DFT-HSE06 gives a 2D form of Cr1 P2 Se8 V1 in #5 (1-layer slab) a net magnetic moment of 0.4 μB/atom. DFT (LDA) gives Zr3Ti10Mo2N15 in P1 (close pair) a density of states within about 0.4 eV of the Fermi level of 0.402 states/eV per atom. vdW-DF-C09 predicts that the (001) facet of baddeleyite-type TaNO (thickness t = 5.2 Å) (remark: doubtful: it includes the strain energy of another functional's geometry) has a surface energy of 2.0 J/m2. AM05 gives the (001) facet of Al4 Ni3 in #12 (thickness t = 9.1 Å) a work function of 4.2 eV. DFT-PBEsol predicts that the (010) facet of Al2 Ga1 Sb3 in #44 (thickness t = 19.6 Å) has an electron affinity of 4.1 eV. DFT (LDA) predicts that a 2D form of Bi1 Sb1 Se2 Te1 in #166 (N = 2 layers) has an electron affinity of 5.1 eV. HSE06@PBE gives the (010) facet of Cd1 Hg2 Te5 Zn2 in #8 (thickness t = 6.6 Å) a calculated band gap of 2.0 eV. DFT-r2SCAN gives Ag1 Al1 Co1 Pt1 in #216 a mean Fermi velocity of 7.587 10⁵ m/s and a spin polarisation near the Fermi level of -30.46 %. DFT-PBEsol predicts that a 2D form of Al3 Ga1 S1 Se1 Te2 has an ionization energy of 5.6 eV. SevenNet-0 (machine-learned potential) predicts that the (11-20) facet of Cd1 Pb1 S1 Se1 in #160 (thickness t = 4.0 Å) has a surface energy of 0.1 J/m2. DFT-r2SCAN predicts that the (010) facet of O4 Si1 Sn1 in #65 (thickness t = 9.7 Å) has a calculated band gap of 2.0 eV. DFT-HSE06 predicts that Bi4 S3 Te3 in #8 has a calculated smallest direct gap of 0.843 eV. Experiment gives Bi2Te1.5S1.5 (alloy, R-3m) a band gap of 0.2 eV (ARPES at 10-80 K). DFT-PBE predicts that the point defect Sc_{Mg} in Al1 In1 Mg1 O4 in #160 (1 out of 4) has a lattice constant a of 3.348 Å, a lattice constant c of 25.65 Å, a mean distance from the doped site to its 4 nearest neighbours of 2.008 Å and a change in volume per atom of 2.988 %. PBE+D3 predicts that Bi2 Br1 Cl1 S2 in #31 (remark: doubtful: it includes the strain energy of another functional's geometry) has an energy of mixing from BiSBr and BiSCl in the Pnma structure of 1.767 meV/atom. PET-MAD-S 1.6 (machine-learned potential) gives In5P3Sb2 in Cm a volume of 29 Å³/atom. PBE+D3(BJ) gives a 2D form of In2 S1 Se2 in #8 (1-layer slab) a calculated band gap of 1.0 eV.